## tetradymite-type Bi2Te2Se, -3% uniaxial strain parallel to [1-100]
GW (G0W0@r2SCAN) results
calculated Eg: 0.73 eV
expt.: Bi2Te2Se (R-3m): band gap 0.3 eV (n-type)

## rocksalt CdO, (001) plane strained biaxially by +2.4%
SCAN results
atomic volume: 13.3 Å3/atom
expt.: unstrained CdO (Fm-3m): volume 12.95 Å³/atom (diffraction)

## tetragonal Sc2Te [I4/mmm, tetragonal], (001) plane strained biaxially by +1.5%
PET-OMat-S (machine-learned potential) results
E_strain: 3.454 meV per atom
⟨σ∥⟩ (tension positive): 1.590 GPa

## trigonal KNaPH [P3m1, trigonal]
r2SCAN+D3(BJ)-ATM results
remark: without LO-TO splitting
maximum zone-center phonon frequency (no LO-TO splitting): 2218 cm^-1

## monoclinic BaSrScNbO6 [Cm, monoclinic]
LDA results
remark: doubtful
electron effective mass m*: 0.67 m_e

## K2ScSbTe2S2 [P2/m]
r2SCAN results
atomic volume: 29.9 Å3/atom

## rhombohedral ZnSnCl6 [R-3, rhombohedral]
PBEsol results
hole conductivity effective mass (directional harmonic mean): 0.939 m_e
G_Hill: 18.10 GPa
E_Hill: 44.97 GPa
single-crystal elastic constant C11: 45.48 GPa
single-crystal elastic constant C12: 11.36 GPa

## TiMo2AlC2 [P63/mmc]
r2SCAN results
near-Fermi-level density of states (DOS, window half-width ≈ 0.4 eV): 0.429 states/eV per atom

## monoclinic PtSnSeS2 [C2/m, monoclinic], (010) plane strained biaxially by -0.75%
rVV10 results
atomic volume: 25.0 Å3/atom

## VRh3 [Pm-3m], +2.4% uniaxial strain along [001]
optB88-vdW results
near-Fermi-level density of states (DOS, window half-width ≈ 0.2 eV): 0.663 states/eV per atom
avg. Fermi velocity vF: 4.577 10⁵ m/s
E_strain: 7.178 meV per atom
axial stress under uniaxial loading (tensile positive): 7.152 GPa

## tetragonal AgNiSn [P4_2/mmc, tetragonal]
r2SCAN results
atomic volume: 18.1 Å3/atom

## hexagonal BiSeI [P6_3mc, hexagonal]
r2SCAN+D3(BJ) results
lowest q = 0 optical phonon frequency ν_opt (minus sign if imaginary): 16.13 cm^-1

## tetragonal Li2MgSiSe4 [I-4, tetragonal]
HSE06 results
calculated Eg: 3.89 eV

## orthorhombic LuTaO4 [Cmc2_1, orthorhombic]
PBEsol results
lowest q = 0 optical phonon frequency ν_opt (minus sign if imaginary): 62.75 cm^-1
relative permittivity εr (electronic contribution, averaged over directions): 4.868
static refractive index n(0) averaged over directions: 2.206
expt.: LuTaO4 (M'-type fergusonite, P2/a, P2/c): electronic permittivity 4.18 (ceramic, 300 K, infrared reflectivity fit)

## tetragonal Si5C3Ge2 [I-4m2, tetragonal], (001) plane strained biaxially by -1.6%
HISS results
near-Fermi-level density of states (DOS, window half-width ≈ 0.2 eV): 0.114 states/eV per atom
⟨σ∥⟩ (tension positive): -4.250 GPa

## tetragonal FeGa2Te4 [P-42m, tetragonal]
HISS results
remark: not the ground state
atomic volume: 30.8 Å3/atom